Compound; Space group; System; measured; Functional; Remark; Result
LiPF6; R-3, #148; -; a = 4.932, c = 12.65 Å (rhombohedral, hexagonal axes); GGA-PBEsol; doubtful; lattice constant a 4.917 Å
LaAgSb2; P4/nmm; -; -; GGA-PBEsol; -; volume 26 Å³ per atom
SrPbMo2O8; I-4, #82; -; -; PET-OMAD-S (machine-learned potential); -; bulk modulus 69 GPa
breithauptite (NiSb); P63/mmc; at 20 GPa; -; DFT-LDA; -; "density of states within about 0.2 eV of the Fermi level 0.402 states/eV per atom; mean Fermi velocity 7.078 10⁵ m/s"
TiCrC2; R-3m, #166; -; -; GGA-PBEsol; -; "density of states within about 0.2 eV of the Fermi level 0.488 states/eV per atom; mean Fermi velocity 2.813 10⁵ m/s; shear modulus (Hill average) 211.1 GPa; Young's modulus (Hill average) 515.9 GPa; elastic constant C11 576.0 GPa; elastic constant C12 172.0 GPa"
ZnSiN2; R3m, #160; -; -; GGA-PBE; -; mean electron mass 0.23 electron masses
ZnO; F-43m, #216; -0.75% biaxial strain parallel to (001); unstrained ZnO (zinc blende, F-43m): band gap 3.27 eV; RPBE; -; calculated band gap 0.7 eV
AlGaN2; I-42d, #122; -; -; GGA-PBEsol; without LO-TO splitting; top optical phonon 712 cm⁻¹
O3-NaRhO2; R-3m; +2% biaxial strain in the (11-20) plane; unstrained NaRhO2 (R-3m): volume 10.75 Å³/atom (diffraction); GGA-PBE; -; volume 12 Å³ per atom
rock-salt SrS; Fm-3m, #225; uniaxial strain ∥ [001]: +0.5%; unstrained SrS (Fm-3m): volume 27.14 Å³/atom (diffraction); GGA-PBEsol; -; volume 27 Å³ per atom
layered LiCoO2; R-3m, #166; +1.5% biaxial strain parallel to (0001); unstrained LiCoO2 (R-3m): thermal conductivity 4 W/(m K) (polycrystal, 280 K, steady-state); PET-OMAD-S (machine-learned potential); -; "lowest optical phonon at the zone centre (negative if imaginary) 234.7 cm⁻¹; mean lattice thermal conductivity at 300 K 21.15 W/(m K); lattice thermal conductivity across the c axis at 300 K 28.66 W/(m K); lattice thermal conductivity along the c axis at 300 K 6.135 W/(m K); mean lattice thermal conductivity at 300 K with a single isotope of each element 21.50 W/(m K)"
LuCu2Si2; I4/mmm, #139; -; -; GGA-PBE; -; volume 15 Å³ per atom
Ca2TeS; P4/mmm, #123; -; -; GGA-PBEsol; -; mean electron mass 0.32 electron masses
half-Heusler LiAlSi; -; external pressure of 7.5 GPa; -; GGA-PBEsol; without LO-TO splitting; top optical phonon 425 cm⁻¹
TiMoC; P3m1; -; -; GGA-PBEsol; without LO-TO splitting; top optical phonon 674 cm⁻¹
NaTlO2; R-3m, #166; (0001)-plane biaxial strain: -3%, cell clamped out of plane; -; PBE0@PBE; -; calculated smallest direct gap 2.774 eV
D022 TiAl3; -; -; -; r²SCAN; -; "density of states within about 0.2 eV of the Fermi level 0.407 states/eV per atom; mean Fermi velocity 4.975 10⁵ m/s"
CuZnSTe; R3m, #160; -; -; r²SCAN; doubtful; lattice constant c 20.40 Å
Ta2NbB6; R-3m, #166; -; -; PET-OMAD-S (machine-learned potential); -; energy of formation -0.7 eV per atom
Al2BAs3; P3m1, #156; +3.6% [1-100]/[0001] shear strain; -; GGA-PBEsol; -; "energy relative to the unstrained cell 3.119 meV/atom; shear stress 1.378 GPa"
HfZrN2; P-6m2, #187; -; -; GGA-PBE; doubtful; mean Fermi velocity 4.653 10⁵ m/s
In4P3As; P-4m2, #115; -; -; r²SCAN; -; calculated band gap 0.8 eV
antifluorite Na2Se; -; -2% biaxial strain parallel to (110); -; HSE06@PBE; -; calculated band gap 3.0 eV
TiTaW2; P4mm; -; -; GGA-PBEsol; -; "density 15.33 g/cm³; mean distance to the nearest neighbour 2.732 Å; lattice constant a 3.159 Å; lattice constant c 6.473 Å; mean distance from the W site to its first shell of neighbours 2.856 Å"